Computed values

HSE06 predicts that NaNbWO6 (P-421m) has a computed direct gap E_g,dir of 3.915 eV and a median optical excitation energy of 8.207 eV.

HSE06 predicts that ordered Hg0.6Zn0.4Se (Cm) has a computed direct gap E_g,dir of 0.646 eV.

HSE06+D3 gives BiBr2I (C2/m) a computed direct gap E_g,dir of 3.321 eV, a G_Hill of 3.96 GPa, a VRH-averaged elastic modulus E of 10.31 GPa and a Poisson's ratio (Hill) of 0.301.

vdW-DF-cx predicts that Cs3Ag2I (P4/mmm) (-1.5% uniaxial strain along [100]) has a computed direct gap E_g,dir of 1.176 eV.

PBEsol gives V4Co5Sb5 (I-4) (+1% biaxial strain in the (100) plane) a computed direct gap E_g,dir of 0.878 eV.

HSE06 gives ZnSn2O5 (C2/c) (on the lattice of ZnGe2O5) a computed direct gap E_g,dir of 3.381 eV.

GW (G0W0 from r2SCAN) predicts that Sn5S2Se2Te (R3m) (remark: doubtful) has a computed direct gap E_g,dir of 0.270 eV.

HLE16 gives Cs2TlCl5 (I4mm) (+1.5% uniaxial strain along [110]) a computed direct gap E_g,dir of 2.880 eV.

r2SCANh gives MgAuF5 (P-1) a computed direct gap E_g,dir of 3.819 eV.

DD-r2SCANH predicts that MgScNO (Pbcm) has a computed direct gap E_g,dir of 3.366 eV.

HSE06 gives SiC7 (Cm) a computed direct gap E_g,dir of 4.139 eV.

HSE06+D3 gives CdI2-type HfSe2 (+3% uniaxial strain along [0001], other dimensions held) a computed direct gap E_g,dir of 2.244 eV, an orientationally averaged effective hole mass (harmonic average) of 0.266 mₑ, an E_strain of 1.169 meV atom⁻¹ and a σ_uniaxial (tensile > 0) of 0.547 GPa. Measurements on unstrained HfSe2 (1T, P-3m1) find a smallest direct gap of 2.02 eV (reflectivity).

HSE06@PBE predicts that wurtzite ZnS (P63mc) has a computed direct gap E_g,dir of 3.377 eV. In experiments on ZnS (P63mc), the band gap is 3.91 eV (2H, 2 K, gap at Gamma).

sX-LDA gives Cu4In4Se7S (Imm2) a computed direct gap E_g,dir of 0.795 eV.

HSE06+D3(BJ) predicts that CI3F3Sn (C2/m) has a computed direct gap E_g,dir of 2.815 eV.

HSE06 gives Ge2N2O (Cmc21) a computed direct gap E_g,dir of 4.608 eV.

HSE06 gives Al5As3Se3 (Pmm2) (at 1.5 GPa) a computed direct gap E_g,dir of 2.040 eV and an orientationally averaged effective hole mass (harmonic average) of 0.904 mₑ.

HSE06 gives InAlAsSb (Pmc21) (on the lattice of InAlPSb) a computed direct gap E_g,dir of 1.149 eV.

PBEsol gives ScOCl (Pmmn) a computed direct gap E_g,dir of 4.191 eV.

PBE0 gives GaB2P2Sb (P3m1) a computed direct gap E_g,dir of 1.806 eV.

HSE06 predicts that MgPb3S2SeTe (I4mm) (+1.6% uniaxial strain along [110]) has a computed direct gap E_g,dir of 1.225 eV and a median optical excitation energy of 3.611 eV.

HSE06 predicts that Li2ZnGeSe4 (Pmn21) has a computed direct gap E_g,dir of 2.419 eV. As measured, Li2ZnGeSe4 (monoclinic, Pc) has a band gap of 2.5 eV (approximate value).

DD-RSH-CAM predicts that chalcopyrite AgAlSe2 (I-42d) (+0.5% biaxial strain in the (001) plane) has a computed direct gap E_g,dir of 2.666 eV. In the lab, unstrained AgAlSe2 (I-42d) shows a band gap of 2.55 eV.

LDA predicts that CuAu-ordered CuAlS2 has a computed direct gap E_g,dir of 1.542 eV. When CuAlS2 (chalcopyrite, I-42d) is measured, the band gap is 3.49 eV (direct).